Calculated properties

InN2Sc in C2/m was studied in r2SCAN, where its electron effective mass m* equals 0.48 mₑ. Within PBEsol, Ta3Nb2N5 in P-6m2 is found to have a bulk modulus K of 353 GPa. Al2GaGeSr in Imm2 was studied in r2SCAN, where its formation enthalpy equals -0.34 eV/atom. barium pernitride in C2/c (cell parameters taken from RaN2) was studied in HSE06, where its wavenumber of the lowest-lying optical phonon at the Brillouin zone centre (negative if imaginary) equals 55.77 1/cm. Within r2SCAN, C2SiTi in P3m1 (remark: without LO-TO splitting) is found to have a maximum zone-center phonon frequency (no LO-TO splitting) of 747 1/cm. Ag2CdSSiTe3 in Cm was studied in HSE06, where its theoretical lowest direct bandgap equals 1.214 eV and its m_h* (harmonic average over directions) equals 0.518 mₑ. Within HSE06, As2Ga5PSb2 in R3m (cell parameters taken from In5PAs2Sb2) is found to have a theoretical band gap E_g of 0.00 eV. Ag2Cu4La in I4/mmm was studied in vdW-DF-C09, where its density of states within about 0.2 eV of the Fermi energy equals 0.601 states/eV per atom. Ge3O8Si in P1 was studied in PBEsol, where its volume equals 16.7 Å^3/atom. Within mBEEF, CdMg2O3 in P-3m1 ((10-10)-plane biaxial strain: +1.6%, cell clamped out of plane) is found to have an energy difference ΔE with respect to the unstrained lattice of 5.835 meV atom⁻¹ and an average in-plane normal stress (+ tensile, − compressive) of 5.703 GPa. BaSrLuAsO6 in F-43m was studied in LDA, where its volume equals 12.7 Å^3/atom. Within PBEsol, AlLaMgMn2 in I-4m2 is found to have a bulk modulus K of 77 GPa. HfRh in Pm-3m was studied in PBEsol, where its density ρ equals 13.93 g/cm³, its mean distance to the closest neighbouring atom equals 2.793 Å, its a-axis length equals 3.225 Å and its average Hf-site bond length (8 nearest neighbors) equals 2.793 Å. When HfRh (Pm-3m) is measured, a = 3.227 Å (experimental value quoted from Pearson's Handbook). Al3CuIr2Zr3 in P-62m was studied in PET-MAD-S 1.6 (machine-learned potential), where its volume equals 17.0 Å^3/atom. Al3GaIn2N6 in P3m1 was studied in Hartree-Fock, where its theoretical lowest direct bandgap equals 8.913 eV. Within PBEsol, MgP3 in R-3m is found to have a density of states within about 0.2 eV of the Fermi energy of 0.352 states/eV per atom. Within HSE06, HgBiOTe in Cmme (at 1.5 GPa) is found to have a volume of 23.0 Å^3/atom. germanium disulfide in I4_1/amd was studied in HSE06 (remark: without LO-TO splitting), where its maximum zone-center phonon frequency (no LO-TO splitting) equals 454 1/cm. Within rVV10, Hf2S4Te2Zr in P3m1 (at 4 gigapascals) is found to have a theoretical band gap E_g of 0.00 eV. Within r2SCAN, MgO2 in Pa-3 (-1.5% biaxial strain in the (001) plane, other dimensions held) (remark: without LO-TO splitting) is found to have a maximum zone-center phonon frequency (no LO-TO splitting) of 926 1/cm. Mo2NiRu in Cmmm was studied in PBEsol (remark: without LO-TO splitting), where its maximum zone-center phonon frequency (no LO-TO splitting) equals 244 1/cm. CdTaTi2 in Fm-3m was studied in HSE12, where its theoretical band gap E_g equals 0.00 eV. Within vdW-DF3-opt2, Au2NiSi in I4/mmm is found to have a volume of 14.9 Å^3/atom. AlCuV in I4mm (cell parameters taken from TaCuAl) was studied in HSE03+SOC, where its density of states within about 0.2 eV of the Fermi energy equals 0.464 states/eV per atom and its ⟨v_F⟩ equals 3.961 10⁵ m/s.